r2SCAN+D4 run on cesium sodium bismuth bromide CsNa2BiBr6 (space group R3) finished: average volume per atom = 34.8 Å3/atom
SevenNet-l3i5 (machine-learned potential) run on barium strontium palladium germanide BaSrPd2Ge6 (space group Amm2) finished: heat of formation = -0.55 eV/atom
HSE06 run on Rh3NiGa2 (space group P-3m1) finished: speed of sound (shear waves, polycrystal) = 3.105 km s⁻¹, Debye temperature (elastic) = 435.9 K
r²SCAN run on AgAlSiSe4 (space group I-4) finished: average volume per atom = 25.5 Å3/atom
r²SCAN run on Ca3SrK2Rb2Sb4 (space group Fmm2) finished: density = 3.151 g/cm³, average nearest-neighbor distance = 3.319 Å, lattice constant a = 10.88 Å, b-axis length = 10.89 Å, lattice parameter c = 16.79 Å, average distance between Ca and its 4 nearest neighbours = 3.179 Å
MACE-MPA-0 (machine-learned potential) run on Cu2ScLaO2Te2 (space group P4mm) finished: lowest zone-center optical phonon frequency (negative if imaginary) = 30.77 cm-1
LDA run on Mg2ZnTe3 (space group P-3m1) finished: electronic DOS in a window of about ±0.2 eV centered on the Fermi energy = 0.268 states/eV per atom
AK13 run on Zn3CdS2Se2 (space group Cmm2) finished: mean electronic dielectric constant ε∞ = 5.178, directionally averaged long-wavelength refractive index = 2.276
r²SCAN run on CaZn2GaSi (space group I-4m2), on the lattice of CaZn2AlSi finished: electronic DOS in a window of about ±0.2 eV centered on the Fermi energy = 0.179 states/eV per atom, isotropically averaged Drude plasma energy = 5.560 eV, bare in-plane plasma frequency ωp,ab = 6.671 eV, intraband plasma energy for polarisation parallel to the c axis = 1.927 eV, (ρλ)_avg over directions = 18.65 10⁻¹⁶ Ω m², ρλ figure of merit for basal-plane transport = 13.10 10⁻¹⁶ Ω m²
PBEsol run on In5N4As (space group Imm2) finished: heat of formation = 0.06 eV/atom
PET-OMat-S (machine-learned potential) run on AlZr3Ti2 (space group P4/mmm) finished: average volume per atom = 20.1 Å3/atom
r²SCAN run on Ca-Au compound CaAu5 (space group F-43m), same cell size and shape as SrAu5 (remark: doubtful) finished: electronic DOS in a window of about ±0.2 eV centered on the Fermi energy = 0.326 states/eV per atom
SCAN+rVV10 run on hafnium zinc germanide HfZn2Ge (space group P4/mmm) finished: heat of formation = -0.36 eV/atom
r²SCAN run on L10 NiFe (space group P4/mmm) finished: electronic DOS in a window of about ±0.2 eV centered on the Fermi energy = 0.629 states/eV per atom, Fermi velocity averaged over the Fermi surface = 4.891 10⁵ m/s, spin polarisation near the Fermi level = -52.84 %, largest atomic spin magnetic moment = 2.964 μ_B [experimental value: NiFe (alloy, Fm-3m): ordered moment 2.6 μB (for Fe, neutron diffuse scattering)]
r²SCAN run on Cs2GeF2Cl4 (space group I4/mmm), (001) biaxial strain, ε = +3% finished: out-of-plane strain ε⊥ for the (001) orientation = -2.336 %
GLLB-SC run on silver aluminum selenide AgAlSe2 (space group P3m1), +0.5% [1-100] uniaxial strain finished: computed energy band gap = 1.94 eV [experimental value: unstrained AgAlSe2 (I-42d): band gap 2.55 eV]